With DFT-PBE, we obtain for BiMn₂SbO₆ in Cm a magnetization M of 0.80 μB/atom. With DFT-r2SCAN, we obtain for KBiTe2 in R-3m a cell volume per atom of 37.2 Å^3/atom. With DFT-PBE, we obtain for Ti2CrN3 in Immm a density of states within about 0.2 eV of the Fermi energy of 0.374 states/eV per atom, a spin polarization around the Fermi energy of -19.33 % and a highest spin magnetic moment among all atomic sites of 2.191 Bohr magnetons. Calculations on SnSe in P63/mmc with rev-vdW-DF2 yield a cell volume per atom of 27.7 Å^3/atom. Experiment gives SnSe (Fm-3m) a volume of 27.27 Å³/atom (diffraction). With SCAN, we obtain for CuInAl in F4̄3m (keeping the AuInAl lattice) a density of states within about 0.2 eV of the Fermi energy of 0.338 states/eV per atom and a Fermi velocity averaged over the Fermi surface of 12.01 10⁵ m/s. Calculations on ordered W₀.₅Mo₀.₅O₃ in P4cc (uniaxial strain ∥ [001]: -0.75%) with DFT-PBEsol (remark: doubtful) yield a mh* (harmonic average over directions) of 1.787 m0. With PET-OMat-S (machine-learned potential), we obtain for RhCuAl₄ in P4/mmm a bulk modulus K of 108 GPa. With PET-OMAD-S (machine-learned potential), we obtain for VTiGe₂ in Cmmm a ΔHf of -0.34 eV atom⁻¹. With DFT-r2SCAN, we obtain for ordered Ta₀.₅Nb₀.₅P in Imm2 (+1% isotropic strain within the (001) plane) a distance from niobium to the furthest atom in its first coordination sphere of 2.556 Å and a (001) out-of-plane strain of -0.831 %. With DFT-r2SCAN, we obtain for Ca₂FeH₆ in Fm3̄m (remark: without LO-TO splitting) an ω_max(Γ) of 1753 cm-1. Calculations on antiperovskite Fe₃GaC (magnetic ordering: ferromagnetic) with WC yield a density of states within about 0.4 eV of the Fermi energy of 0.901 states/eV per atom, a spin polarization around the Fermi energy of -37.35 % and a highest spin magnetic moment among all atomic sites of 1.117 Bohr magnetons. With DFT-r2SCAN, we obtain for Cd2SnGeO6 in R3 a computed minimum direct energy gap of 1.792 eV. Calculations on CuTe2I in P21/c (+6.75% shear strain between [001] and [010]) with PBE+D3(BJ) (remark: doubtful: it relaxed to a cell whose proportions differ from the given one's by over 8%) yield a mh* (harmonic average over directions) of 0.464 m0, an E_strain of 6.578 meV atom⁻¹ and a τ of 1.056 GPa. With DFT (LDA), we obtain for MnCoNi₂ in Pmmm (remark: not the ground state) a magnetization M of 0.89 μB/atom. Calculations on AgTaS3 in R3c with MACE-MPA-0 (machine-learned potential) yield a ΔHf of -0.52 eV atom⁻¹. With DFT-PBEsol, we obtain for GeCN₂O in P2₁ (strained +0.75% in shear between [100] and [010]) a mean nearest-neighbour distance of 1.511 Å, a minimum distance from N to its nearest neighbors of 1.443 Å and a distance from nitrogen to the furthest atom in its first coordination sphere of 1.474 Å. Calculations on SbPN2Cl4 in Cm with PBE+D3(BJ) yield a cell volume per atom of 24.7 Å^3/atom. With optB88-vdW, we obtain for TiS₂ in P3̄m1 (keeping the ZrS₂ lattice) (remark: without LO-TO splitting) an ω_max(Γ) of 287 cm-1. Calculations on PbSnPBi in R3m with LAK yield a density of states within about 0.2 eV of the Fermi energy of 0.450 states/eV per atom and a Fermi velocity averaged over the Fermi surface of 7.234 10⁵ m/s. Calculations on a two-dimensional (2D) nanosheet of ordered W₀.₅Mo₀.₅S₂ with LAK yield an ionization potential (IP) of 6.04 eV. With DFT-PBE, we obtain for α-LiFeO2-type LiInO₂ (+2.4% isotropic strain within the (001) plane) a cell volume per atom of 11.5 Å^3/atom. Calculations on Sc2InGaN4 in Cmmm with SevenNet-l3i5 (machine-learned potential) yield a Hill shear modulus of 104.4 GPa, an E_VRH of 263.7 GPa, a VRH Poisson's ratio of 0.263, a longitudinal wave velocity of the polycrystalline aggregate of 7.377 km s⁻¹, a S-wave velocity of the polycrystalline material of 4.182 km s⁻¹ and a Debye temperature (elastic) of 613.5 K. Calculations on ordered Mg₀.₇₅Zn₀.₂₅O in R3̄m (uniaxial strain ∥ [0001]: -0.5%) with PBE+D3(BJ) yield a computed band-gap energy of 3.36 eV. Calculations on BiScSeTe₂ in R3m with DFT (LDA) yield a cell volume per atom of 28.0 Å^3/atom. Calculations on Li₄CuCoO₄ in P2/m with DFT-PBEsol yield a magnetization M of 0.11 μB/atom. Calculations on a two-dimensional (2D) nanosheet of WS₂ (uniaxial ΔL/L0 = +2% along the in-plane direction orthogonal to a shortest lattice vector) with DFT-PBEsol yield an ionization potential (IP) of 5.75 eV. With DFT-PBEsol, we obtain for HfZrSi2O8 in C222 a cell volume per atom of 11.4 Å^3/atom. Calculations on BaCuSnO₄ in I4mm (at p = 8 GPa) with DFT-PBEsol yield a cell volume per atom of 12.8 Å^3/atom. With DFT-PBE, we obtain for a two-dimensional (2D) nanosheet of Sn₃Se₄S₂ (uniaxial ΔL/L0 = +2% along the in-plane direction orthogonal to a shortest lattice vector) an ionization potential (IP) of 6.28 eV. With PET-OMAD-S (machine-learned potential), we obtain for CoNiGeSi in P21 a cell volume per atom of 11.5 Å^3/atom. With DFT-PBEsol, we obtain for WVS₂Te₂ in P6̄m2 (keeping the WMoS₂Te₂ lattice) a density of states within about 0.2 eV of the Fermi energy of 0.416 states/eV per atom, a spin polarization around the Fermi energy of -33.25 % and a highest spin magnetic moment among all atomic sites of 0.699 Bohr magnetons. With DFT-PBEsol, we obtain for a two-dimensional (2D) nanosheet of TiSe₂ (under an in-plane biaxial strain of +3%) a density of states within about 0.2 eV of the Fermi energy of 0.239 states/eV per atom, an E_strain of 12.56 meV atom⁻¹ and an average in-plane stress (tensile positive) of 1.975 N/m.